Simulation summary

PW91 gives RuPd$_{3}$ intermetallic (Pm$\bar{3}$m) an electronic DOS in a window of about ±0.4 eV centered on the Fermi energy of 1.503 states/eV per atom. As measured, GaP (F-43m) has a smallest direct gap of 2.9 eV (extrapolated to 0 K, photoconductivity). GW (G0W0 from PBE) gives zinc-blende GaP (F-43m) a calculated minimum direct band gap of 2.774 eV. PET-OMAD-S (machine-learned potential) predicts that Y$_{3}$MgTl$_{2}$ intermetallic (P$\bar{3}$m1) has a mean atomic volume of 26 Å³ per atom. AM05 gives BAlP$_{2}$ (P$\bar{4}$m2) a mean atomic volume of 16 Å³ per atom. DFT (LDA) predicts that scandium aluminum nitride (ScAlN$_{2}$) (P4/mmm) has an effective mass of electrons of 0.20 m0. Measurements on ScRh3B (Pm-3m) find a volume of 13.56 Å³/atom (diffraction). DFT-r2SCAN gives scandium rhodium boride (ScRh$_{3}$B) (Pm$\bar{3}$m) a mean atomic volume of 14 Å³ per atom. LDA (VWN) predicts that fcc Cu (+1% uniaxial strain along [111]) has a bulk resistivity × MFP, basal plane of 6.531 10⁻¹⁶ Ω m² and a ρλ product along [001] of 6.566 10⁻¹⁶ Ω m². DFT-r2SCAN predicts that IrAgNiAl$_{3}$ intermetallic (P4mm) has a formation energy of -0.6 eV atom⁻¹. DFT-r2SCAN gives TaMo$_{2}$ intermetallic (I4/mmm) an ab-plane electron-phonon resistivity at room temperature of 3.896 micro-ohm cm, a phonon-limited resistivity along the c axis at room temperature of 4.744 micro-ohm cm, an electron-phonon interaction constant lambda of 0.189 and a 300 K electron mean free path of 23.67 nm. PET-MAD-S 1.6 (machine-learned potential) gives lithium fluoride (LiF) (Fm$\bar{3}$m) (+1% biaxial strain in the (111) plane) a strain energy per atom of 0.843 meV atom⁻¹ and a mean in-plane normal stress in the tension-positive convention of 1.645 GPa. As measured, TlSbO3 (P6322) has a volume of 17.40 Å³/atom (diffraction). PET-OMAD-S (machine-learned potential) predicts that TlSbO$_{3}$ (R$\bar{3}$) has a mean atomic volume of 18 Å³ per atom. optB88-vdW predicts that AuCuAl$_{2}$ intermetallic (P3m1) (remark: doubtful) has an electronic DOS in a window of about ±0.2 eV centered on the Fermi energy of 0.291 states/eV per atom.